Computed values

| Formula | Space group | System | Method | Remark | Result | experiment |
|---|---|---|---|---|---|---|
| Ti4Al2BiSb | Pmm2 | 2 + 2 superlattice | DFT-PBE | - | formation energy -0.18 eV per atom | - |
| hexagonal HfZrCN | P-6m2 | superlattice period 2 + 2 | PET-MAD-S 1.6 (machine-learned potential) | - | shear modulus (Hill average) 141.9 GPa; Young's modulus (Hill average) 348.4 GPa; elastic constant C11 431.2 GPa; elastic constant C12 114.3 GPa; elastic constant C13 85.45 GPa; elastic constant C33 486.9 GPa | - |
| CdSc₂Se₄ | - | freestanding sheet | r²SCAN+rVV10 | - | ionization potential 5.67 eV | - |
| CsK3Cd2Hg2Sb4 | Pm | 1 + 1 superlattice | DFT-PBE | - | formation energy -0.38 eV per atom | - |
| CaBrCl | P21212 | 2 + 2 superlattice | DFT-r2SCAN | - | mean distance from Br to its 3 nearest neighbours 2.880 Å | - |
| InS | - | freestanding sheet, bilayer, parallel stacking, S above a hollow site | PBEsol+D3 | - | electron affinity 4.98 eV | - |
| orthorhombic TaNbW₂C₂N₂ | Pmm2 | superlattice period 1 + 1 | DFT-r2SCAN | - | formation energy -0.76 eV per atom | - |
| SnBiSbTe4 | - | sheet, two layers, parallel, Te over Bi | optB88-vdW | doubtful | ionization potential 5.23 eV | - |
| tetragonal SrCaCo₂O₄ | P4/mmm | superlattice period 1 + 1 | BLYP | - | net magnetic moment 0.52 μB per atom | - |
| Co3SiGe | P-6m2 | 1 + 1 superlattice | DFT-PBEsol | - | net magnetic moment 0.35 μB per atom | - |
| monoclinic Cd₄S₂TeSe | Pm | superlattice period 1 + 1 | DFT-PBEsol | doubtful: the gap is so narrow that the bands may be inverted | mean electron effective mass 0.06 electron masses | - |
| InGaSTe | - | sheet, two layers, turned 180°, S over a hollow | PBE+D3(BJ) | doubtful | electron affinity 3.72 eV | - |
| InGaSeS | P21 | 2 + 2 superlattice | DFT-PBEsol | - | formation energy -0.52 eV per atom | - |
| tetragonal MnFeNi | I4mm | - | MEAM (force field) | - | volume 11.8 Å³ per atom | - |
| tetragonal HfZrSnSiO₈ | I-4m2 | superlattice period 1 + 1 | MACE-MPA-0 (machine-learned potential) | - | shear modulus (Hill average) 59.95 GPa; Young's modulus (Hill average) 163.2 GPa; elastic constant C11 311.7 GPa; elastic constant C12 92.54 GPa; elastic constant C13 139.1 GPa; elastic constant C33 432.2 GPa | - |
| monoclinic ordered Cd₀.₂₅Mg₀.₇₅S | Cm | - | PBE+D3(BJ) | doubtful: it includes the strain energy of another functional's geometry | formation energy -1.32 eV per atom | - |
| Rh | Fm-3m | - | TPSS | - | density of states within about 0.4 eV of the Fermi level 1.365 states/eV per atom; Drude plasma energy (mean over directions) 10.09 eV; resistivity times mean free path, ρλ (mean over directions) 3.234 10⁻¹⁶ Ω m² | plasma energy 4.16 eV (from infrared Drude fit, optical); Rh (Fm-3m): product of resistivity and mean free path 4.5 10⁻¹⁶ Ω m² (film, by Fuchs' model, Fuchs-Sondheimer fit of resistivity against thickness) |
| PdPtGeSi | Pm | 2 + 2 superlattice | DFT-r2SCAN | - | volume 15.6 Å³ per atom | - |
| orthorhombic HfZrN | Cmmm | superlattice period 1 + 1 | r²SCAN+rVV10 | - | density of states within about 0.4 eV of the Fermi level 0.407 states/eV per atom | - |
| orthorhombic Au₂Cu₂In₃Sn | Pmm2 | - | PET-OMAD-S (machine-learned potential) | - | formation energy -0.09 eV per atom | - |
| ZrTaN2 | C2/m | - | TPSS | - | calculated band gap 0.00 eV | - |
| tetragonal NbAs | I4₁md | - | MACE-MPA-0 (machine-learned potential) | - | volume 17.5 Å³ per atom | volume 17.39 Å³/atom (diffraction) |
| trigonal Mg₃AsP | P-3m1 | superlattice period 2 + 2 | DFT-PBEsol | - | density 2.955 g/cm³; mean distance to the nearest neighbour 2.622 Å; lattice constant a 4.199 Å; lattice constant c 13.16 Å; mean distance from As to its 7 nearest neighbours 2.733 Å; mean distance from P to its 7 nearest neighbours 2.691 Å | - |
| PbBr₂ | - | freestanding sheet, two stacked monolayers, same orientation, bromine above deeper-lying bromine | rev-vdW-DF2 | - | lattice constant a 4.404 Å; mean distance to the nearest neighbour 3.057 Å; height between the outermost atoms 9.749 Å; spacing of the two layers' centres 6.354 Å | - |